DFT results

Task: estimate the PBEsol+SOC result for InSc₃N₄ [Cmmm].
Answer: calculated energy gap 0.73 eV

Q: What does GGA-PBE give for NiCoC₂O₆ [R3̄] (ε_biax = +1.6% in the (101̄0) plane)?
A: The total magnetic moment per atom is 0.10 μB/atom.

Task: estimate the PET-MAD-S 1.6 (machine-learned potential) result for MoWN₂ [P6₃/mmc] (ε_biax = +1.6% in the (0001) plane).
Answer: energy relative to the unstrained structure 8.885 meV atom⁻¹ and mean biaxial stress (tension positive) 8.594 GPa

Task: estimate the LAK result for Al₃Ga₄As₇ [R3m] (ordered R3m structure with 43% unlike-atom pairs) (remark: doubtful: it includes the strain energy of another functional's geometry).
Answer: E_f -0.52 eV/atom

Q: What does GGA-PBEsol give for CaCu5-type Co₅La (uniaxial strain ε = -0.5% along [11̄00])?
A: The lattice parameter a is 4.930 Å, the c-axis length is 3.941 Å, the theoretical density is 8.647 g/cm³, the nearest-neighbor distance averaged over all atoms is 2.499 Å, the d_min(Co–first shell) is 2.425 Å and the distance from Co to its farthest first-shell neighbor is 2.479 Å.
As measured, unstrained Co5La (P6/mmm) has a = 5.11, c = 3.97 Å and a density of 8.03 g/cm³ (approximate).

Task: estimate the GGA-PBEsol result for Mg3Bi2 [P-3m1] (on the lattice of Mg3Sb2) (remark: doubtful).
Answer: Voigt–Reuss–Hill shear modulus 20.16 GPa, Young's modulus E in the Hill approximation 53.62 GPa, single-crystal elastic constant C11 78.64 GPa, single-crystal elastic constant C12 46.94 GPa, single-crystal elastic constant C13 33.23 GPa and single-crystal elastic constant C33 88.80 GPa
As measured, unstrained Mg3Bi2 (P-3m1) has a shear modulus of 13.4 GPa (resonant ultrasound spectroscopy) and a Young's modulus of 36 GPa (by resonant ultrasound spectroscopy).

Task: estimate the AM05 result for ZnPdSc [Cmcm].
Answer: density of states within about 0.2 eV of the Fermi energy 0.595 states/eV per atom

Q: What does MEAM (force field) give for Ni₉Fe₂Mn [P4/mmm] (ε_biax = +0.75% in the (001) plane)?
A: The energy relative to the unstrained structure is 1.011 meV atom⁻¹ and the mean biaxial stress (tension positive) is 1.897 GPa.